Calculated properties

According to PBEsol, Cd$_5$S$_2$Te$_3$ (space group Imm2) has a volume per atom of 30.0 Å^3/atom.
According to HSE06, Sr2SnSi2 (space group P2/m) has a volume per atom of 27.0 Å^3/atom.
According to GAM, Ti$_5$W (space group P4/mmm) has a volume per atom of 17.0 Å^3/atom.
According to HSE06, Ti2VCN2 (space group Imm2) has a volume per atom of 9.2 Å^3/atom.
At the optB88-vdW level, CsCl$_2$ (space group I4/mmm) (-0.5% uniaxial strain along [100]) shows a volume per atom of 37.3 Å^3/atom.
At the HSE06 level, Ga$_4$PN$_2$Sb (space group Pm) shows a volume per atom of 16.6 Å^3/atom.
According to r²SCAN+SOC, Cu$_4$SnSiS$_6$ (space group Cm) has a volume per atom of 18.7 Å^3/atom.
According to optPBE-vdW, Hf$_2$V$_3$Co (space group R-3m) (+1% uniaxial strain along [11-20]) has a volume per atom of 15.7 Å^3/atom.
According to PBEsol0, InGa$_3$N$_4$ (space group R3m) has a volume per atom of 12.1 Å^3/atom.
At the rev-vdW-DF2 level, SiP (space group P-3m1) (+1% biaxial strain in the (0001) plane) shows a volume per atom of 20.6 Å^3/atom. Experimentally, unstrained SiP (Cmc21) has a volume of 20.64 Å³/atom (293 K, diffraction).
At the r²SCAN level, chalcopyrite MgSnP$_2$ shows a volume per atom of 24.9 Å^3/atom.
According to r²SCAN, Na$_2$Pt$_3$Se$_4$ (space group Fmmm) has a volume per atom of 23.3 Å^3/atom.
According to TM, Ta$_2$CuCS$_2$ (space group P3m1) has a volume per atom of 14.4 Å^3/atom.
According to PBEsol, CrGe$_4$ (space group Im-3m) has a volume per atom of 17.7 Å^3/atom.
At the HSE06 level, Rb2NbSeBr3Cl2 (space group Fmm2) shows a volume per atom of 33.2 Å^3/atom.
At the r²SCAN level, Cu$_5$Pb (space group R32) shows a volume per atom of 13.8 Å^3/atom.